Computed values

NbAl$_{5}$ (P6$_{3}$22); PBE; volume: 16 Å³/atom
h-MgO (P63/mmc), at 12 GPa; r2SCAN; volume: 10 Å³/atom; vs measured: MgO (Fm-3m) at ambient pressure: volume 9.34 Å³/atom (diffraction)